[DFT-LDA] GeSi5N8 (Pm), +1.5% biaxial strain in the (010) plane: calculated band gap = 3.7 eV
[r2SCAN meta-GGA] rock-salt TiN: bulk modulus = 297 GPa; vs measured: bulk modulus = 325 GPa (cubic)
[DFT (PBE)] In2ScAlO4 (P-3m1): formation energy = -2.2 eV per atom
[r2SCAN meta-GGA] CoNiSi (F-43m): density of states within about 0.2 eV of the Fermi level = 1.161 states/eV per atom, mean Fermi velocity = 2.648 10⁵ m/s, spin polarisation near the Fermi level = -63.48 %, largest spin moment on one atom = 1.670 μB
[PET-OMAD-S (machine-learned potential)] InAl5P6 (Cm), ε_[010] = -2%, uniaxial: volume = 21 Å³ per atom
[Stillinger-Weber (force field)] Cd4Zn2Se3Te3 (Cm), ε_[010] = -3.6%, uniaxial: volume = 28 Å³ per atom
[PBE+D3(BJ)] AlB3N4 (Pmm2), under 2 GPa: volume = 10 Å³ per atom
[PBE+D3(BJ)] AgLi2N (P4/mmm): volume = 15 Å³ per atom
[DFT (PBE)] NiCu (P-6m2): mean Fermi velocity = 3.623 10⁵ m/s
[WC] Ge2STe (Cm), under 2 GPa: calculated band gap = 0.4 eV
[DFT (PBE)] MgHg4S5 (R3m): formation energy = -0.4 eV per atom
[DFT (PBEsol)] LuAgS2 (I41/amd), +1.6% biaxial strain in the (100) plane: lattice constant c = 11.69 Å, density = 7.007 g/cm³, mean distance to the nearest neighbour = 2.652 Å, shortest distance from Lu to its first shell of neighbours = 2.626 Å, longest distance from Lu to its first shell of neighbours = 2.705 Å, strain normal to the (100) plane = -1.176 %
[DFT (PBE)] Pd2ZnBi (Fm-3m), in the unit cell of Pd2AgBi: bulk modulus = 93 GPa
[HSE06 hybrid DFT] AlB5N6 (P-62m): calculated band gap = 4.7 eV
[PBE0] NaY2CuS4 (Cmcm): calculated smallest direct gap = 2.662 eV
[revPBE] rutile TiO2 (P42/mnm) (remark: doubtful: it includes the strain energy of another functional's geometry): formation energy = -2.8 eV per atom; vs measured: formation enthalpy = -943.9 kJ/mol (298 K, CODATA review of thermochemical data)
[DFT-LDA] CdZnS2 (P-4m2): volume = 21 Å³ per atom
[DFT (PBEsol)] RbTlSnF6 (P3m1): volume = 17 Å³ per atom
[GFN1-xTB (tight binding)] GeSi4C5 (Cm) (remark: without LO-TO splitting): highest zone-center phonon = 743 cm⁻¹
[DFT (PBE)] HfNb4C5 (R-3m): lattice constant a = 3.193 Å, lattice constant c = 39.05 Å, density = 8.815 g/cm³, mean distance to the nearest neighbour = 2.248 Å, shortest distance from Nb to its first shell of neighbours = 2.231 Å, longest distance from Nb to its first shell of neighbours = 2.263 Å
[PET-MAD-S 1.6 (machine-learned potential)] cubic BaTiO3 (Pm-3m), -0.5% uniaxial strain along [110] (remark: without LO-TO splitting): highest zone-center phonon = 463 cm⁻¹; vs measured: unstrained BaTiO3 (P4mm): highest zone-centre phonon = 515 cm⁻¹ (single crystal, Raman)
[AM05] cuprostibite (Cu2Sb): calculated band gap = 0.0 eV; vs measured: band gap = 0 eV (a metal, no gap)
[GFN1-xTB (tight binding)] Cu (I4/mmm): volume = 14 Å³ per atom; vs measured: Cu (Fm-3m): volume = 11.81 Å³/atom (diffraction)
[DFT (PBEsol)] AgPd3Zn4 (R-3m), under 4 GPa: lattice constant a = 5.621 Å, lattice constant c = 12.27 Å, density = 10.22 g/cm³, mean distance to the nearest neighbour = 2.611 Å, shortest distance from Ag to its first shell of neighbours = 2.611 Å, longest distance from Ag to its first shell of neighbours = 2.810 Å